Formula; Space group; System; Method; Remark; Ionization potential [eV]; experimental value
beta-Sn3N4; P63/m; (0001) surface, 3.5 Å film; DFT (PBE); -; 6.05; Sn3N4 (Fd-3m): ionisation energy = 5.9 eV (film)
In₂Si₂O₇ (indium disilicate); C2/m; (110) surface plane, 10.3 Å thin film; HSE06@PBE; -; 8.67; -
BAs (boron arsenide); -; O incorporated on the As sublattice in a sheet, 1 in every 16 substituted; DFT (PBE); -; 4.13; -
wurtzite cuprous chloride(112̄0) surface; P6₃mc; 7.7 Å thin film; DFT (PBE); -; 5.07; -
Ba2BiTaO6; C2/m; (010) surface, 6.0 Å film; AM05; -; 4.91; -
InAs (indium(III) arsenide); -; (110)-oriented film, approximately 9 Å thick, with N on the outermost As sites; PBE+D3(BJ); -; 4.79; -
zincblende Si₀.₅Sn₀.₅(110) surface; -; slab thickness 4.3 Å, H-passivated; DFT (PBE); -; 5.01; -
rocksalt barium telluride(110) surface; -; 4.9 Å thin film; DFT (PBEsol); -; 4.44; BaTe (cubic, Fm-3m): ionisation energy = 4.8 eV (298 K, photoelectric threshold)
TeI (tellurium monoiodide); -; nanosheet; PBE+D3(BJ); -; 5.39; -
ordered Ga₀.₅Al₀.₅N(112̄0) surface; P3m1; 7.9 Å thin film; DFT (PBE); doubtful: the cell isn't fully relaxed; 5.68; -
SnSSe; P3m1; nanosheet, 2-layer stack; HSEsol; -; 6.56; -
ordered GeS₀.₅Te₀.₅(010) surface; Cm; 4.0 Å thin film; DFT-LDA; -; 5.19; -
GaAlNP(112̄0) surface; P3m1; 7.0 Å thin film; optB86b-vdW; -; 5.40; -
InAlPSb(112̄0) surface; P3m1; 6.4 Å thin film; DFT (PBE); -; 4.92; -
TiO2; P3121; (10-11) surface, 3.9 Å film; HSE06 hybrid DFT; -; 8.52; TiO2 (anatase, I41/amd): ionisation energy = 7.3 eV (valence band maximum relative to vacuum)
Ga₃NPAs(112̄0) surface; P3m1; 7.5 Å thin film; DFT (PBE); -; 5.27; -
o-hafnia(100) surface; Pca2₁; 10.5 Å thin film; DFT (PBEsol); -; 7.16; -
BiSi₂TaO₈(100) surface; I4̄m2; 10.3 Å thin film; HSE06@PBE; -; 7.47; -
NaBiS₂ (sodium bismuth sulfide); R3̄m; (112̄0) surface plane, 8.0 Å thin film; r2SCAN meta-GGA; -; 4.94; -
SnGe₂SeTe₂(112̄0) surface; P3m1; 8.3 Å thin film; DFT (PBE); -; 4.57; -
InTe (indium monotelluride); R3m; nanosheet, 3-layer stack; LAK; doubtful; 4.93; -
W₂MoTeS₂Se₃; -; nanosheet; HSE03; doubtful; 5.67; -
CdMnCl4; P2/m; sheet, 1 layer; DFT-LDA; -; 6.47; -
ordered Sc₀.₅Al₀.₅N(010) surface; C2/m; 7.6 Å thin film; LAK; -; 4.00; -